First-principles data

- BaLa2Nb2O9 [I4/mmm]: r²SCAN+D3(BJ) calculated bandgap energy 1.91 eV
- Fe2CuPdTe8 [C2/m]: MACE-MPA-0 (machine-learned potential) Hill-averaged shear modulus G_H 18.01 GPa, E_VRH 46.05 GPa, isotropic Poisson ratio (VRH) 0.278, longitudinal sound speed in the polycrystalline material 2.857 km s⁻¹, polycrystalline transverse sound velocity 1.583 km s⁻¹, Debye temperature from elastic wave velocities 179.4 K
- Zn2SbV3O8 [R-3m]: PET-OMat-S (machine-learned potential) (remark: not the ground state) softest optical mode frequency at q = 0 (negative if unstable) 106.5 cm⁻¹
- C7H4Cl2O [P21], -1.5% biaxial strain in the (001) plane: HSE06+D3 a-axis lattice constant 3.843 Å, cell parameter along the b axis 14.67 Å, c-axis lattice parameter 6.322 Å, mass density 1.631 g/cm³, nearest-neighbor distance averaged over all atoms 1.250 Å, minimum distance from H to its nearest neighbors 1.081 Å [experiment: C7H4Cl2O (P21): a = 3.809, b = 14.889, c = 6.201 Å (single crystal, 120 K, single-crystal X-ray diffraction, on the paper's own axes)]
- Co3PdNi4 [Cm]: PET-OMat-S (machine-learned potential) V/N 11.4 Å3/atom
- Hf3Ni [Cmcm]: HSE06 density of states within about 0.2 eV of the Fermi energy 0.749 states/eV per atom
- Fe2PdCo6 [C2/m]: PBEsol density of states within about 0.2 eV of the Fermi energy 0.989 states/eV per atom, spin polarisation near the Fermi level -66.33 %, largest on-site spin moment 2.648 μ_B
- La3NOS2 [C2/m]: r²SCAN calculated direct band gap 2.290 eV
- MgRh4Al3 [Cmmm], (001) in-plane biaxial strain of +1%: r²SCAN density of states within about 0.2 eV of the Fermi energy 0.175 states/eV per atom, energy relative to the unstrained structure 2.960 meV atom⁻¹, ⟨σ_∥⟩ (tension positive) 3.641 GPa
- MgHg2ZnTe4 [R3m], R3m order with 10% unlike pairs: PBEsol V/N 32.6 Å3/atom
- Ag2ZnSiO4 [Pc], (001) in-plane biaxial strain of +1.6%: PBEsol energy relative to the unstrained structure 1.990 meV atom⁻¹, ⟨σ_∥⟩ (tension positive) 1.699 GPa
- Ag2Cu5 [C2/c]: r²SCAN V/N 13.2 Å3/atom